formula & symmetry & measured & theory & formation energy [eV atom⁻¹] \\
\hline
NaCl-type TmS & - & - & r2SCAN+rVV10 & -2.27 \\
InSb3S6 & Cmc21 & - & HSE06+D3 & -0.30 \\
Fe-Zn compound FeZn$_7$ & Fm-3m, no. 225 & - & r2SCAN & 0.01 \\
Nb-Mo-In-Sn compound Nb$_5$MoInSn & Pmm2, no. 25 & - & r2SCAN & -0.12 \\
chromium phosphide (CrP) & P-6m2, no. 187 & CrP (Pnma): formation enthalpy = -124.2 kJ/mol (298.15 K, chemical vapour transport equilibria) & r2SCAN & -0.39 \\
bismuth tin sulfide (Bi$_2$SnS$_4$) & P6$_3$mc, no. 186 & - & r2SCAN+rVV10 & -0.42 \\
barium nickel phosphide (BaNi$_2$P$_4$) & Immm, no. 71 & - & r2SCAN & -0.76 \\
ruthenium zinc silicide (Ru$_4$ZnSi$_3$) & P4/nbm, no. 125 & - & r2SCAN & -0.55 \\
ordered GeTe$_{0.75}$Se$_{0.25}$ & R3m, no. 160 & - & r2SCAN+rVV10 & -0.07 \\
gold silicide (Au$_2$Si) & Fm-3m, no. 225 & - & PBEsol & -0.03 \\
Cu2 S3 Se1 Sn1 Zn1 & P1, no. 1 & - & HSE06 & -0.57 \\
BiSc2Te3 & P-3m1 & - & r2SCAN+D4 & -1.15 \\